Computed values

compound; symmetry; system; method; remark; result; experimental value
2H-lead iodide; -; free-standing 2D crystal, 2 monolayers; LDA; -; E_vac − E_VBM 6.3 eV; -
alpha-cristobalite-like CO2; P41212; neutral Li interstitial, 24-atom cell; HSE06; -; "theoretical widest gap in the density of states around EF 3.693 eV; theoretical gap between the highest occupied and lowest unoccupied levels 0.177 eV; total spin magnetic moment of the cell 1 Bohr magnetons; max. atomic spin moment ms 0.269 Bohr magnetons"; -
MgAg2Al; Fm-3m; (110) surface, 9.2 Å film; GGA-PBEsol; doubtful: it includes the strain energy of another functional's geometry; E_surf 1.0 J/m2; -
(110)-oriented zinc-blende aluminum phosphide surface; F-43m; 15.5 Å thick; LDA; -; conduction band minimum below the vacuum level 4.8 eV; -
TlMgCl3 (thallium magnesium chloride); P6_3/mmc; -; PET-OMAD-S (machine-learned potential); -; "elastic tensor component C11 40.14 GPa; elastic tensor component C12 16.22 GPa; elastic tensor component C13 7.31 GPa; elastic tensor component C33 55.44 GPa; elastic tensor component C44 -6.03 GPa; highest Γ-point phonon frequency of the simulation cell 389.3 1/cm"; -
(110)-oriented thortveitite-type indium germanate surface; C2/m; 5.2 Å thick; LDA; doubtful: it includes the strain energy of another functional's geometry; E_surf 1.2 J/m2; -
(110)-oriented rock-salt lead selenide surface; Fm-3m; 10.8 Å thick; GGA-PBEsol; -; "mean nearest-neighbour distance 2.941 angstrom; slab thickness d between the centres of the outermost atoms 8.459 angstrom; min. internuclear distance 2.903 angstrom"; -
GeBiSbTe4; R3m; free-standing 2D crystal, 1 monolayer; rVV10; doubtful; conduction band minimum below the vacuum level 4.4 eV; -
ordered Ge0.5Si0.5O2; Cmmm; V_{O}^0 (next to 2 Ge and 1 Si), periodic cell with 24 atoms; PBE0; -; "theoretical widest gap in the density of states around EF 4.033 eV; theoretical gap between the highest occupied and lowest unoccupied levels 4.033 eV"; -
Ga6PAs5; Cm; (010) surface, 6.1 Å film; HSE06@PBE; -; E_vac − E_VBM 5.5 eV; -
corundum-type indium sulfide; -; -; PET-MAD-S 1.6+D3(BJ) (machine-learned potential); -; atomic volume 22 Å3/atom; volume = 21.83 Å³/atom (diffraction)
ordered Mg0.5Zn0.5O; Ama2; -; GGA-PBE; -; theoretical Eg^dir 1.874 eV; Mg0.5Zn0.5O (alloy, P63mc): band gap = 4.5 eV (film)
BiSb3Te6; -; free-standing 2D crystal; GGA-PBEsol; -; E_vac − E_VBM 5.1 eV; -
(11-20)-oriented Mn2NiAuSb2 surface; R3m; 6.4 Å thick; GGA-PBEsol; doubtful: differences from other cells or methods may come from unequal k-meshes, smearings or other settings; max. atomic spin moment ms 3.808 Bohr magnetons; -
NbS2 (niobium disulfide); I4_1/amd; (001) slab, 7.2 Å thick; RPBE; doubtful; average DOS within approximately ±0.2 eV of the Fermi level 0.318 states/eV per atom; -
Mg3Br4Cl2; -; free-standing 2D crystal; r2SCAN+D3(BJ); doubtful: it includes the strain energy of another functional's geometry; E_f -2.0 eV atom⁻¹; -